Calculated properties

compound & symmetry & case & theory & remark & atomic volume [Å^3/atom] & measured \\
\hline
nickel monoantimonide & P63/mmc, #194 & initial structure: wurtzite & GGA-PBEsol & - & 20 & - \\
Re2N3F3 & C2 & - & GGA-PBEsol & - & 13 & - \\
MnOsPtGa & F-43m & - & GGA-PBE & not the ground state & 14 & - \\
WZn3 & Pm-3m & - & GGA-PBEsol & - & 14 & - \\
Ag1 Cl2 Rb1 & P-3m1, #164 & - & PET-OMat-S (machine-learned potential) & - & 29 & - \\
Y2Ni2BiSb & R3m & - & GGA-PBEsol & - & 21 & - \\
TiVSiGe & Pm & +1.6% biaxial strain in the (010) plane & DFT-LDA & - & 14 & - \\
Hf1 N2 W1 & P-6m2, #187 & - & rev-vdW-DF2 & - & 12 & - \\
Ca3 Cl2 Cu2 O4 & I4/mmm, #139 & -2.4% [001] uniaxial strain & PET-OMat-S (machine-learned potential) & - & 15 & - \\
spinel trisilicon tetranitride & - & at 8 gigapascals & GFN1-xTB (tight binding) & - & 9 & Si3N4 (P63/m) at ambient pressure: volume = 10.39 Å³/atom (150 K, diffraction) \\
Ag2TaNbO6 & R3 & +1.6% biaxial strain in the (11-20) plane & r²SCAN & - & 12 & - \\
C2 Si1 Ta1 & Pm, #6 & -2% (001) biaxial strain & MACE-MPA-0 (machine-learned potential) & - & 12 & - \\
Al1 Bi2 Ga1 & P3m1, #156 & -4.5% [0001] uniaxial strain & GGA-PBE & - & 32 & - \\
sodium rhenate(VII) & I41/amd, #141 & - & r²SCAN+rVV10 & - & 16 & - \\
Ge3 Si1 & R3m, #160 & - & GFN1-xTB (tight binding) & - & 24 & - \\
CsCl-type ZrRu & - & - & GGA-PBEsol & - & 17 & volume = 17.21 Å³/atom (diffraction) \\
face-centered cubic quicksilver & Fm-3m, #225 & - & GGA-PBE & doubtful & 31 & Hg (P21/c): volume = 45.13 Å³/atom (diffraction) \\
Al2 K1 Na1 Te4 & I422, #97 & - & rev-vdW-DF2 & - & 30 & - \\
O6 Si2 Ti1 & C222, #21 & - & rigid-ion Morse (force field) & - & 16 & - \\
Ag1 Ga1 Ni8 Zr2 & R3m, #160 & -1% (0001) biaxial strain & SevenNet-l3i5 (machine-learned potential) & - & 13 & - \\
Ge1 Hf2 N4 & P21/m, #11 & - & PET-OMat-S (machine-learned potential) & - & 15 & - \\
WSi & P-6m2 & - & PET-OMat-S (machine-learned potential) & - & 15 & - \\
In1 O3 Sc1 & R3c, #161 & - & MACE-MPA-0+D3(BJ) (machine-learned potential) & - & 12 & - \\
La1 O6 Y3 & Pm, #6 & - & MACE-MPA-0 (machine-learned potential) & - & 15 & - \\